DFT results

crystal & symmetry & method & result & lab value \\
\hline
AsSY & Pnma & r2SCAN & L* 73; a* (CIELAB colour) 2; CIELAB b* 8; chroma (C*$_{ab}$) 9 & - \\
C$_{10}$H$_{13}$Cl$_{3}$N$_{4}$Ni & Cc & r2SCAN+rVV10 shifted to the HSE06 gap & RI at 589 nm (vibration direction 6° from a) 1.61; refractive index at 589 nm nearly normal to the ab plane 1.82; index of refraction along b at a wavelength of 589 nm 1.92 & - \\
OPd$_{2}$Zr$_{6}$ & P2$_{1}$/c & r2SCAN & volume 19.3 A^3/atom & - \\
Cr$_{2}$Se$_{2}$Te & Immm & r2SCAN & computed energy gap including spin-orbit interaction 0.00 eV & - \\
Ru$_{2}$Y$_{3}$ & P6$_{3}$/m & r2SCAN & reflectance at a wavelength of 450 nm 57 %; reflectance at a wavelength of 550 nm 54 %; reflectance at a wavelength of 633 nm 57 %; reflectance at a wavelength of 650 nm 57 % & - \\
Cl$_{6}$CuPd & C2/m & r2SCAN + SOC & Cu orbital moment for magnetization along [1 0.15 1] 0.023 μB; m$_{orb}$(Cu) for M ∥ [1 $\bar{3}$ 1] 0.023 μB & - \\
BiSb$_{3}$Se$_{2}$Y$_{6}$ & C2/m & r2SCAN+rVV10 & reflectance at a wavelength of 450 nm 35 %; reflectance at a wavelength of 550 nm 35 %; reflectance at a wavelength of 633 nm 31 %; reflectance at a wavelength of 650 nm 31 % & - \\
Au$_{5}$La$_{5}$Ni$_{2}$ & C2/m & r2SCAN & real part of the dielectric constant at a wavelength of 633 nm -5.8; absorptive part ε$_{2}$ of the complex permittivity for 633 nm light 16 & - \\
F$_{2}$ORu & P2$_{1}$/c & r2SCAN & paramagnetic Curie temperature θ$_{p}$ -181 K & - \\
Au$_{3}$ScSn$_{4}$Sr$_{2}$ & P$\bar{4}$m2 & r2SCAN & reflectance at a wavelength of 450 nm 45 %; reflectance at a wavelength of 550 nm 47 %; reflectance at a wavelength of 633 nm 50 %; reflectance at a wavelength of 650 nm 52 % & - \\
trimagnesium diantimonide & C2/m & r2SCAN+rVV10 & compression modulus 42 GPa & Mg3Sb2 (trigonal CaAl2Si2-type, P-3m1): bulk modulus = 38 GPa (300 K, equation of state fit to powder XRD) \\
Al$_{2}$Au$_{3}$Cu & C2/m & r2SCAN & average Bader volume per Cu atom 12.4 Å³; average Bader volume per Au atom 23.2 Å³; average Bader volume per Al atom 6.7 Å³ & - \\